{"formula": "Rh2MnSb", "sg": "I4/mmm", "xc": "DFT-PBE", "volume [Å³ per atom]": 15.5}
{"formula": "Cl2Fe3O4Sr2", "sg": "I4/mmm, #139", "xc": "DFT (r2SCAN)", "volume [Å³ per atom]": 16.9}
{"formula": "wurtz-stannite Cu2S4SiZn", "xc": "DFT-PBEsol", "volume [Å³ per atom]": 17.5, "experiment": "volume = 18.26 Å³/atom (296 K, diffraction)"}
{"formula": "BGeLiO4", "sg": "I-4, #82", "xc": "DFT (r2SCAN)", "volume [Å³ per atom]": 10.0, "experiment": "volume = 9.99 Å³/atom (diffraction)"}
{"formula": "GaO6SbSr2", "sg": "P2_1/m, #11", "xc": "DFT (r2SCAN)", "volume [Å³ per atom]": 12.3}
{"formula": "HoCo3B2", "sg": "P6/mmm", "xc": "DFT (r2SCAN)", "volume [Å³ per atom]": 10.6, "experiment": "volume = 10.99 Å³/atom (diffraction)"}
{"formula": "Ca2ClO3Ru", "sg": "Pc, #7", "xc": "r2SCAN+rVV10", "volume [Å³ per atom]": 14.2}
{"formula": "Fe2NiO6Tc", "sg": "R3, #146", "xc": "r2SCAN+U", "volume [Å³ per atom]": 10.3}
{"formula": "LuIr8", "sg": "I4/mmm", "xc": "DFT-PBE", "volume [Å³ per atom]": 15.3}
{"formula": "LiNi2Zn5", "sg": "P4/mmm, #123", "xc": "DFT (r2SCAN)", "volume [Å³ per atom]": 12.3}
{"formula": "Hf9Pd10", "sg": "P4/mmm, #123", "xc": "DFT (r2SCAN)", "volume [Å³ per atom]": 18.8}
{"formula": "BaNi2P4", "sg": "I4/mmm, #139", "xc": "DFT-PBE", "volume [Å³ per atom]": 17.9}
{"formula": "alpha-MoSi2", "xc": "DFT-PBE", "volume [Å³ per atom]": 13.6, "experiment": "volume = 13.42 Å³/atom (diffraction)"}
{"formula": "Mn3O11Ta6", "sg": "P-3m1, #164", "xc": "DFT (r2SCAN)", "volume [Å³ per atom]": 12.2}
{"formula": "Ba3Ho4O9", "sg": "R32, #155", "xc": "hybrid DFT (HSE06)", "volume [Å³ per atom]": 16.8, "experiment": "Ba3Ho4O9 (R3): volume = 16.86 Å³/atom (diffraction)"}
{"formula": "CaGe2Rh3", "sg": "Imma, #74", "xc": "DFT (r2SCAN)", "volume [Å³ per atom]": 16.9}
{"formula": "Si2Sr", "sg": "Cmmm, #65", "xc": "DFT (r2SCAN)", "volume [Å³ per atom]": 23.0, "experiment": "Si2Sr (P4332): volume = 23.26 Å³/atom (diffraction)"}
{"formula": "barite-type CaO4S", "sg": "Pnma, #62", "xc": "DFT (r2SCAN)", "volume [Å³ per atom]": 11.8, "experiment": "CaO4S (Cmcm): volume = 12.72 Å³/atom (diffraction)"}
{"formula": "Al5Cu3Y4", "sg": "Amm2, #38", "xc": "DFT (r2SCAN)", "volume [Å³ per atom]": 18.8}
{"formula": "Na3NbSe4", "sg": "Pmn2_1, #31", "xc": "DFT-PBE", "volume [Å³ per atom]": 29.3}
{"formula": "B2F7Li", "sg": "P2_1, #4", "xc": "DFT-PBE", "volume [Å³ per atom]": 11.9}
{"formula": "hexagonal FeSe", "sg": "P6_3/mmc, #194", "xc": "DFT (r2SCAN)", "volume [Å³ per atom]": 17.7, "experiment": "volume = 17.02 Å³/atom (diffraction)"}
{"formula": "Li3Mn2OsO6", "sg": "C2/m", "xc": "r2SCAN+U", "volume [Å³ per atom]": 9.9}
{"formula": "Cl5PS2", "sg": "P1, #1", "xc": "r2SCAN+D4", "volume [Å³ per atom]": 29.4}
{"formula": "Cs2I6Ti", "sg": "Fm-3m, #225", "xc": "r2SCAN+rVV10", "volume [Å³ per atom]": 41.5}
{"formula": "Cs2PbCdF6", "sg": "Fm-3m", "xc": "PBE0", "volume [Å³ per atom]": 20.5}
{"formula": "CoFePt2", "sg": "R-3m, #166", "xc": "r2SCAN+rVV10", "volume [Å³ per atom]": 13.5}
{"formula": "Ag2Li7P6Y3", "sg": "P31m, #157", "xc": "DFT (r2SCAN)", "volume [Å³ per atom]": 16.6}
{"formula": "FO3V2", "sg": "Amm2, #38", "xc": "r2SCANh", "volume [Å³ per atom]": 10.3}
{"formula": "B3PrSi", "sg": "Cmmm, #65", "xc": "DFT-PBE", "volume [Å³ per atom]": 13.2}
{"formula": "O3W", "sg": "P2_1/c, #14", "xc": "DFT (r2SCAN)", "volume [Å³ per atom]": 13.3, "experiment": "O3W (P4/nmm): volume = 13.83 Å³/atom (diffraction)"}
{"formula": "Be3NiTc2", "sg": "P6_3/mmc, #194", "xc": "DFT (r2SCAN)", "volume [Å³ per atom]": 10.1}